Formula & Symmetry & Case & Theory & Result & observed \\
\hline
MgB$_{2}$O$_{4}$ & C2/c & - & HSE06 & lattice contribution to the thermal conductivity at 300 K, maximum over all directions (Boltzmann transport, HSE06) 28.31 W/m-K & - \\
Ba3Sn2 & P43212 & gap: own, wavelength: 365, period: 100, width: 30, height: 150 & Meep, on r2SCAN+rVV10 & WGP ER (λ = 365 nm) 24.9 dB; transmission of the wire grid at 365 nm 65 % & - \\
NaHgIn & Pnma & - & r²SCAN & magnetization M 0.00 μ_B/atom & - \\
Hf$_{2}$ZrN & Cmmm & - & r²SCAN & mass per unit volume 10.87 g/cc; signed distance to the hull of all other phases (positive above) 6 meV per atom; cohesive energy 6.84 eV per atom; electronic DOS g(E$_{F}$) 0.40 per eV per atom & - \\
CsMoO$_{2}$F$_{3}$ & Imma & - & HSE06 & calculated minimum vertical gap between the valence and conduction bands 5.30 eV; calculated E$_{g}$^SOC 5.27 eV; mass per unit volume 3.93 g/cc; signed distance to the hull of all other phases (positive above) -51 meV per atom & CsMoO2F3 (phase not stated): density = 4.19 g/cm³ (powder, direct density measurement) \\
Sc$_{2}$TiO$_{5}$ & Cmc2$_{1}$ & - & DD-RSH-CAM & calculated difference between the lowest direct and fundamental band gaps (E$_{dir}$ − E$_{g}$) in DD-RSH-CAM 0.05 eV & - \\
V$_{2}$CAs & P6$_{3}$/mmc & - & r²SCAN & modulus of rigidity 130 GPa; tensile modulus 326 GPa & - \\
LaRh3P & P4mm & spin-orbit: if heavy & isotropic Eliashberg theory in r2SCAN & r2SCAN superconducting transition temperature from isotropic Eliashberg theory including any spin-orbit correction 0.4 K & - \\
Y$_{2}$ZnS$_{4}$ & Pnma & - & r2SCAN with the gap of HSE06, with independent particles & optical constant k of the film at 365 nm 0.00; thin-film refractive index (n) at λ = 365 nm 2.71 & - \\
Rb6MgCl8 & Fm-3m & - & r²SCAN & calculated electronic band gap 5.20 eV & - \\
Mg$_{3}$V$_{2}$O$_{8}$ & Cmce & (130) facet & r²SCAN & ionization potential 7.67 eV & - \\
α-quartz BeF2 & P3121 & (10-10) surface & r2SCAN+U & γ$_{surf}$ 0.92 J/m^2 & - \\
ordered Ga$_{0.5}$Al$_{0.5}$Sb & R3m & - & HSE06+D3 & electronic contribution to the dielectric constant 11.38; wavenumber of the lowest optical phonon at the Γ point 47 cm⁻¹; maximum zone-center phonon frequency with LO-TO splitting 350 cm⁻¹ & - \\
BaRhCd & C2/m & (201) facet & r²SCAN & γ$_{surf}$ 0.58 J/m^2 & - \\
K2FeO4 & Pnma & - & r2SCAN+U & incompressibility 32 GPa & - \\
BaTi(PO4)2 & C2/m & - & r2SCAN+U & mean atomic volume 13.9 Å^3/atom & - \\
Ir6Al2B & Fm-3m & - & r²SCAN & modulus of rigidity 137 GPa; tensile modulus 356 GPa & - \\
Ba$_{2}$S & P4/nmm & - & r²SCAN & modulus of rigidity 14 GPa; tensile modulus 34 GPa & - \\
POBr$_{3}$ & Pnma & (122) facet & r2SCAN+rVV10 & γ$_{surf}$ 0.14 J/m^2 & - \\
ZnGeAsP & I2$_{1}$2$_{1}$2$_{1}$ & - & phonons at Γ and the response to a field (r2SCAN) & static dielectric constant used in AMSET 13.4; effective PO phonon energy ħω_PO 39 meV & - \\
ZrAu & Cmcm & (010) facet & r2SCAN+rVV10 & work function φ 3.54 eV & - \\
ScCrO3 & R3c & - & r2SCAN+U & mass per unit volume 4.56 g/cc; signed distance to the hull of all other phases (positive above) 39 meV per atom & - \\
AgCoF$_{6}$ & P-1 & - & r2SCAN+U & mean atomic volume 13.1 Å^3/atom & - \\
Er$_{2}$Pd$_{3}$Ga$_{5}$ & Cmc2$_{1}$ & - & linear response in r2SCAN & electron-phonon coupling constant 0.56 & - \\
MgCr2Te4 & Fd-3m & - & r²SCAN & mass per unit volume 5.40 g/cc; signed distance to the hull of all other phases (positive above) 11 meV per atom; cohesive energy 3.16 eV per atom & - \\
Zn2GeSiN4 & P21 & (101) surface & r²SCAN & γ$_{surf}$ 1.91 J/m^2 & - \\
MnIrSi & Pnma & - & r²SCAN & mean atomic volume 14.2 Å^3/atom & - \\
ZnHfN$_{2}$ & Pna2$_{1}$ & - & r²SCAN & modulus of rigidity 51 GPa; tensile modulus 137 GPa & - \\
ordered BeSnSb$_{0.5}$P$_{1.5}$ & C2 & - & BSE on r2SCAN & beryllium K-edge XANES linear dichroic signal 1.53 Mb; energy of the first Be K-edge peak below the conduction band minimum (BSE) -2.5 eV & - \\
Ag$_{3}$Se$_{4}$Cl & R3m & - & HSEsol & mean atomic volume 26.3 Å^3/atom & - \\
hexagonal Bi2Ge2Te5 & P-3m1 & - & rev-vdW-DF2 & mass per unit volume 7.09 g/cc; signed distance to the hull of all other phases (positive above) 8 meV per atom & density = 7.17 g/cm³ (trigonal, 293 K, calculated from lattice parameters) \\
LiNb3O8 & P21/c & - & DD-r2SCANH with spin-orbit coupling & calculated electronic band gap 5.22 eV & band gap = 3.76 eV (powder, diffuse reflectance) \\